trigonal WMo3SSe7 [P3m1, trigonal], point defect Cu_i^{0}, 36-atom host supercell, chemical potentials taken from the elemental phases by DFT (PBE) (remark: doubtful: it includes the strain energy of another functional's geometry) => defect formation enthalpy ΔHf 1.63 eV
cubic YPtBi (yttrium platinum bismuth) [F-43m, cubic] by DFT-LDA => a-axis lattice constant 6.604 Å; vs expt.: a = 6.65 Å (half-Heusler, powder X-ray diffraction)
2H-gallium(III) arsenide, (11-20) face, slab thickness = 8.0 Å by PET-OMat-S (machine-learned potential) => surface energy γ 0.48 J/m2; vs expt.: GaAs (F-43m): surface energy 0.76 J/m² (single crystal, (110) face, double cantilever beam)
TiNbC2 [R-3m], B substituting for C, 1 in 14 by DFT (PBEsol) => DOS near EF (about ±0.4 eV) 0.311 states/eV per atom